Task: estimate the rev-vdW-DF2 result for 2H-gallium monosulfide.
Answer: calculated largest E$_{g}$ near the Fermi energy 1.441 eV and calculated energy of the lowest unoccupied state relative to the highest occupied state 1.441 eV
As measured, it has a band gap of 2.5 eV.

Q: What does r2SCAN-L give for Hf at the Lu position in Lu$_{3}$Au$_{3}$Sb$_{4}$ (space group I$\bar{4}$3d) (1/12 substitution)?
A: The calculated largest E$_{g}$ near the Fermi energy is 0.677 eV and the calculated energy of the lowest unoccupied state relative to the highest occupied state is 0.000 eV.

Task: estimate the r²SCAN result for SnAl$_{4}$O$_{7}$ (space group Pmn2$_{1}$).
Answer: calculated largest E$_{g}$ near the Fermi energy 3.964 eV and calculated energy of the lowest unoccupied state relative to the highest occupied state 3.964 eV

Q: What does mBJ give for rock-salt zinc monoxide?
A: The calculated largest E$_{g}$ near the Fermi energy is 2.839 eV and the calculated energy of the lowest unoccupied state relative to the highest occupied state is 2.839 eV.
When ZnO (phase not stated) is measured, the band gap is 3.44 eV (direct, extrapolated to 0 K).

Q: What does SCAN give for Re substituting for Si in 3C-SiC (space group F-43m) (1 in 27) (remark: doubtful: the moment doesn't fit the electron count, so bands are partly filled on this k-mesh)?
A: The calculated largest E$_{g}$ near the Fermi energy is 0.439 eV and the calculated energy of the lowest unoccupied state relative to the highest occupied state is 0.000 eV.
In experiments on undoped SiC (3C, F-43m), the band gap is 2.2 eV (bulk).

Q: What does LAK give for Hg substituting for In (site 2 of 3) in In5AlP6 (space group Pmm2) (1 in 10)?
A: The calculated largest E$_{g}$ near the Fermi energy is 1.556 eV and the calculated energy of the lowest unoccupied state relative to the highest occupied state is 0.000 eV.

Q: What does HISS give for BaAg2SnSe3Te (space group P1)?
A: The calculated largest E$_{g}$ near the Fermi energy is 1.252 eV and the calculated energy of the lowest unoccupied state relative to the highest occupied state is 1.252 eV.

Q: What does DD-r2SCANH give for Bi at the Ge position (4-fold site) in trigermanium tetranitride (space group I4$_{1}$/amd) (1/12 substitution) (remark: doubtful)?
A: The calculated largest E$_{g}$ near the Fermi energy is 0.995 eV, the total spin magnetic moment of the cell is 0.000 Bohr magnetons and the maximum local spin moment is 0.000 Bohr magnetons.

Task: estimate the MS-B86bl result for CaScCuSe$_{3}$ (space group P2$_{1}$/m).
Answer: calculated largest E$_{g}$ near the Fermi energy 0.573 eV and calculated energy of the lowest unoccupied state relative to the highest occupied state 0.573 eV

Q: What does mBJ give for X2-yttrium oxyorthosilicate?
A: The calculated largest E$_{g}$ near the Fermi energy is 6.695 eV and the calculated energy of the lowest unoccupied state relative to the highest occupied state is 6.695 eV.
In the lab, it shows an optical gap of 6.69 eV (8 K).

Q: What does DD-PBE0 give for magnesium orthovanadate (space group R$\bar{3}$m)?
A: The calculated largest E$_{g}$ near the Fermi energy is 6.134 eV and the calculated energy of the lowest unoccupied state relative to the highest occupied state is 6.134 eV.
Measurements on Mg3V2O8 (Cmce) find an optical gap of 3.85 eV (fundamental absorption boundary, optical absorption).

Task: estimate the HSE06 result for vanadium at the Sb position (site 2 of 2) in GST-124 (space group R3m) (1/8 substitution) (remark: doubtful: the moment doesn't fit the electron count, so bands are partly filled on this k-mesh).
Answer: calculated largest E$_{g}$ near the Fermi energy 0.370 eV, calculated energy of the lowest unoccupied state relative to the highest occupied state 0.000 eV, total spin magnetic moment of the cell 2.5 Bohr magnetons and maximum local spin moment 2.698 Bohr magnetons